DFT results

Crystal, Space group, Case, lab value, Functional, Remark, Volume [Å³/atom]
Mg6FeS6O2, "I4/mmm, no. 139", -, -, r2SCAN meta-GGA, -, 16.5
ZnInGaSe2Te2, "C2, no. 5", -, -, PET-OMat-S (machine-learned potential), -, 30.4
BaPbTi2O6, "Amm2, no. 38", +2.4% axial strain in the [010] direction, -, PET-OMAD-S (machine-learned potential), -, 12.8
cubic TiS2, -, -2.4% axial strain in the [001] direction, unstrained TiS2 (C2/m): volume = 39.12 Å³/atom (diffraction), r2SCAN meta-GGA, -, 19.5
BeZn2SeTe2, P3m1, -, -, DFT (PBEsol), -, 24.1
CoSe, "P4_2/mmc, no. 131", -, CoSe (P63/mmc): volume = 15.12 Å³/atom (diffraction), r2SCAN meta-GGA, -, 17.2
BaZnO2, P4/nmm, -, BaZnO2 (P3121): volume = 17.00 Å³/atom (diffraction), DFT-LDA, -, 14.3
NaBaPbNbO6, "F-43m, no. 216", -, -, HSE06 hybrid DFT, -, 13.9
CdBiSeS, R3m, -, -, DFT (PBEsol), -, 24.1
CdSr2IrO5, Immm, -, -, DFT-LDA, -, 13.9
ordered CoAl0.5In0.5O4, "P-1, no. 2", -, -, DFT (PBEsol), -, 9.6
Cs3Fe2NiF9, "C2, no. 5", -, -, PBE+U, -, 17.8
VNb2Pt2S10, "P-3m1, no. 164", -, -, r2SCAN+D3(BJ), -, 19.0
Pt2ZnGe2, "P-3m1, no. 164", pressurized to 2 GPa, -, PET-MAD-S 1.6 (machine-learned potential), doubtful: it relaxed to a cell whose proportions differ from the given one's by over 8%, 16.7
C10H10Br6IN2P, "C2/m, no. 12", pressurized to 1 GPa, -, PET-MAD-S 1.6+D3(BJ) (machine-learned potential), -, 14.9
C14H4S12, "P2_1, no. 4", -, "volume = 16.21 Å³/atom (210 K, diffraction)", rVV10, -, 15.7
Nb3WFe2, P4/mmm, no spin, -, r2SCAN meta-GGA, -, 15.1
RuRhCo6, "Pmm2, no. 25", -, -, DFT (PBEsol), -, 11.2
CF2OS, "P2_1/c, no. 14", -1.5% equibiaxial strain in (010), -, HSE06+D3, -, 16.0
LaCoO3, "R-3c, no. 167", +1% equibiaxial strain in (0001), unstrained LaCoO3 (Pm-3m): volume = 11.15 Å³/atom (diffraction), r2SCAN meta-GGA, -, 11.2
LiScSn2O6, "R3, no. 146", -, -, vdW-DF, -, 12.4
PbCO3, "Pmmn, no. 59", pressurized to 8 GPa, PbCO3 (Pnma) at ambient pressure: volume = 13.54 Å³/atom (diffraction), rev-vdW-DF2, -, 11.2
Ti2VPd12, "I4/m, no. 87", -, -, SevenNet-0 (machine-learned potential), -, 15.2
TiPtS2Te2, P2/m, -, -, DFT-LDA, doubtful: it relaxed to a cell whose proportions differ from the given one's by over 8%, 20.8
AsS2, "C2/m, no. 12", -, -, DFT-LDA, -, 19.1
Ge4RuCo4Ni, P4/mmm, -, -, PET-OMat-S (machine-learned potential), -, 12.4
ordered ZnS0.2Te0.8, "I-4, no. 82", -, -, SevenNet-0 (machine-learned potential), -, 27.5
ordered CsAl0.5In0.5C2O6, "P-1, no. 2", -, -, r2SCAN meta-GGA, -, 14.2
TiRhAgAl, "I-4m2, no. 119", -, -, r2SCAN+rVV10, -, 15.1
MnFe6Ge6, "P6/mmm, no. 191", +1% axial strain in the [11-20] direction, -, r2SCAN meta-GGA, -, 13.6
Au4Ga3Bi3, "P3m1, no. 156", +1% equibiaxial strain in (0001), -, DFT (PBEsol), -, 23.1
LiFeBr2I2, C2, -0.75% biaxial strain in the (001) plane, -, r2SCAN meta-GGA, -, 35.9